* cubic platinum (Fm-3m): EAM (force field) bulk modulus B0 281 GPa [observed: bulk modulus 277 GPa (isothermal)]
* tetragonal AlZnScC2 (P-4m2), at 4 GPa: GGA-PBEsol relative volume change -2.979 %
* SrY2CoO5 (Immm): GGA-PBEsol (remark: without LO-TO splitting) highest phonon wavenumber at q = 0 (without LO–TO splitting) 847 1/cm
* BaCaW2O8 (I-4), at 10 GPa: GGA-PBEsol conduction-band effective mass 2.08 m₀
* cubic InCoCuAg (F-43m), at 10 GPa: GGA-PBE magnetization M 0.12 μ_B/atom
* trigonal CrMo2 (P-3m1): MACE-MPA-0 (machine-learned potential) formation energy 0.42 eV/atom
* tetragonal TaVO4 (I-4m2), -3% biaxial strain in the (110) plane, other dimensions held: LAK magnetization M 0.33 μ_B/atom
* cubic molybdenum (Im-3m): WC bulk modulus B0 276 GPa [observed: bulk modulus 272.5 GPa (298 K, isothermal)]
* tetragonal TiZrBa2O6 (P4mm), -3% biaxial strain in the (110) plane: PET-OMAD-S (machine-learned potential) lowest zone-center optical phonon frequency (negative if imaginary) -50.51 1/cm
* trigonal Sn2In4Au3 (P-3m1), +1.5% uniaxial strain along [0001]: PET-OMat-S (machine-learned potential) E_strain 0.633 meV atom⁻¹, uniaxial stress (tension positive) 0.546 GPa
* orthorhombic SiS2 (Ibam), +2.4% biaxial strain in the (001) plane: PBE+D3(BJ) unit-cell edge length a 5.537 Å, b lattice parameter 9.793 Å, cell parameter along the c axis 5.526 Å, calculated density 2.044 g/cc, mean distance to the closest neighbouring atom 2.143 Å, shortest Si nearest-neighbour distance 2.143 Å [observed: SiS2 (Ibam): a = 5.564 Å (structure determination, on the paper's own axes); unstrained SiS2 (orthorhombic, Ibam): density 2.02 g/cm³]
* trigonal Al2Ga6P7As (P3m1): DFT-LDA hole effective mass (harmonic mean over directions) 0.294 m₀